OFR2 run on Zr₃NbGa₂C₂ in P6̄m2 finished: theoretical energy gap = 0.0 eV
HSE06 run on L12 PtCu₃, +1.5% strain applied along the [110] axis finished: theoretical energy gap = 0.0 eV; vs experimental value: unstrained PtCu3 (ordered L1_2, Pm-3m): band gap 0 eV (metallic, no gap)
HSE06 run on Nb₄Mo in R3̄m finished: E_form = -0.1 eV per atom
HSE06 run on Cu₂B₂S₃Se in P1 finished: total energy with respect to the C2 configuration with 50% unlike-atom pairs = 3.200 meV/atom
PBEsol run on Sb₂RuFeO₆ in Cm, -4.5% strain applied along the [100] axis finished: magnetization M = 0.5 μ_B/atom
PBEsol run on BeCd2SSe2 in Cm finished: m_h* (harmonic average over directions) = 0.296 m₀, Hill shear modulus = 23.71 GPa, modulus of elasticity (Hill average) = 63.11 GPa, Poisson's ratio (Hill) = 0.331, longitudinal sound velocity v_l (polycrystalline) = 4.260 km/s
N12 run on RuPN in Cm finished: mean density of states in a window of roughly ±0.4 eV centred on E_F = 0.296 states/eV per atom
mTASK run on LaAsO₃ in R3m, same cell size and shape as LuAsO₃ finished: theoretical energy gap = 5.5 eV
r2SCAN run on Cd4Se3Te in R3m finished: atomic volume = 30 A^3/atom
r2SCAN run on Ba₂SnTe₃ in C2/c, -0.75% equibiaxial strain in (001) (remark: doubtful: two programs disagree under PBEsol) finished: m_h* (harmonic average over directions) = 1.096 m₀
HSE06 run on Mg₃N₂ in P3̄m1, -1.5% equibiaxial strain in (112̄0) finished: atomic volume = 11 A^3/atom
r2SCAN run on Ag₂AlFeCl₆I₂ in P1, FM state finished: atomic volume = 32 A^3/atom
PBEsol run on zinc-blende InN, sheared by +2.25% between the [110] and [001] axes finished: ΔE vs. the undeformed cell = 1.924 meV/atom, τ = 1.782 GPa
PBEsol run on Au₉In₃Bi₂Sb in R3, pressure: 8 GPa finished: mean density of states in a window of roughly ±0.4 eV centred on E_F = 0.332 states/eV per atom
PBEsol run on Ba₂LaSbO₆ in R3̄, -1.5% equibiaxial strain in (0001) finished: ΔE vs. the undeformed cell = 4.757 meV/atom, average in-plane stress (tensile positive) = -3.025 GPa
r2SCAN run on Sr3GeS in Pm-3m (remark: doubtful: the gap is so narrow that the bands may be crossed or inverted) finished: theoretical energy gap = 0.1 eV
r2SCAN run on LaAsO4 in I41/amd finished: C33 = 271.8 GPa, C44 = 42.34 GPa, Poisson's ratio (Hill) = 0.359, longitudinal sound velocity v_l (polycrystalline) = 5.737 km/s, isotropic aggregate V_S = 2.693 km/s, Debye temperature Θ_D from the average sound velocity = 365.9 K
r2SCAN run on Pb₄ZnS₃Se₂ in I4mm, same cell size and shape as Pb₄CdS₃Se₂ finished: m_h* (harmonic average over directions) = 0.696 m₀
TPSS run on 2H-NbSe2 in P63/mmc, +1% uniaxial strain along [11-20] finished: theoretical energy gap = 0.0 eV; vs experimental value: unstrained NbSe2 (P63/mmc): band gap 0 eV (a metal, no gap)
HSE06 run on MnNiSeS in Pmm2, +1% strain applied along the [010] axis finished: theoretical energy gap = 0.0 eV
v2-sregTM run on Mg₃Y₄Ag in P4/mmm finished: mean density of states in a window of roughly ±0.2 eV centred on E_F = 1.049 states/eV per atom
PBEsol run on Ti₂NbRu₃ in Amm2 finished: theoretical energy gap = 0.0 eV
mTASK run on MgHg2Zn3Te6 in P3m1 finished: m_h* (harmonic average over directions) = 0.278 m₀
PET-OMat-S (machine-learned potential) run on HfFe₂Pd₉ in P4/mmm finished: C44 = 99.68 GPa, Poisson's ratio (Hill) = 0.310, longitudinal sound velocity v_l (polycrystalline) = 4.785 km/s, isotropic aggregate V_S = 2.511 km/s, Debye temperature Θ_D from the average sound velocity = 337.8 K
HSE06 run on YScO3 in Pmn21 finished: a-axis length = 3.155 angstrom, cell parameter along the b axis = 6.049 angstrom, unit-cell parameter c = 12.17 angstrom, calculated density = 5.202 g cm⁻³, average nearest-neighbour interatomic distance = 2.166 angstrom; vs experimental value: YScO3 (perovskite, Pnma): density 4.931 g/cm³ (from unit-cell volume)
PET-OMat-S (machine-learned potential) run on CsLaS₂ in R3̄m, +1.6% equibiaxial strain in (112̄0) finished: atomic volume = 34 A^3/atom
LDA run on MnSe₂ in P3̄m1, uud spin arrangement finished: magnetization M = 0.3 μ_B/atom; vs experimental value: MnSe2 (P-3m1): saturation moment per atom 1.3 μB (monolayer, film, approximate, MBE-grown on GaSe-seeded GaAs)
MACE-MPA-0 (machine-learned potential) run on V4AuAlB2 in P-6m2, on the lattice of V4AuAlC2 finished: C44 = 84.80 GPa, Poisson's ratio (Hill) = 0.352, longitudinal sound velocity v_l (polycrystalline) = 5.643 km/s, isotropic aggregate V_S = 2.693 km/s, Debye temperature Θ_D from the average sound velocity = 389.5 K
revTPSS run on B4N2PAs in P3m1 finished: mean density of states in a window of roughly ±0.2 eV centred on E_F = 0.076 states/eV per atom
HSEsol run on TiCoNi2Al4 in P4/mmm finished: mean density of states in a window of roughly ±0.2 eV centred on E_F = 0.252 states/eV per atom
LDA run on NbIrGa₅ in P4/mmm, pressure: 15 GPa finished: mean density of states in a window of roughly ±0.2 eV centred on E_F = 0.427 states/eV per atom
PBEsol run on BaSrPt in P4/nmm finished: E_form = -0.5 eV per atom